Ba3Sc2Cu2O5S2 (I4/mmm): calculated and measured properties

Lattice constant c
- calculated, hybrid DFT (HSE06): 27.28 Å
- calculated, DFT (r2SCAN): 27.25 Å
- experiment: 27.136 Å (powder XRD)
- experiment: 27.124 Å (synchrotron powder XRD)

Lattice constant a
- calculated, hybrid DFT (HSE06): 4.135 Å
- calculated, DFT (r2SCAN): 4.137 Å
- experiment: 4.145 Å (synchrotron powder XRD)
- experiment: 4.146 Å (powder XRD)

Band gap
- calculated, DFT (PBEsol): 1.61 eV
- calculated, r2SCAN50: 5.89 eV
- calculated, BEEF-vdW: 1.99 eV
- calculated, vdW-DF-C09: 1.89 eV
- calculated, HISS: 3.53 eV
- calculated, WC: 1.90 eV
- calculated, GAM: 2.16 eV
- calculated, hybrid DFT (HSE06): 2.99 eV
- calculated, DFT-LDA: 1.57 eV
- calculated, vdW-DF3-opt2: 1.68 eV
- calculated, GW (G0W0 from HSE06): 3.27 eV
- calculated, vdW-DF-cx: 1.91 eV
- calculated, DFT (r2SCAN): 2.02 eV
- calculated, evGW@r2SCAN: 3.18 eV
- experiment: 3.27 eV (powder, diffuse reflectance)
- experiment: 3.24 eV (powder, diffuse reflectance)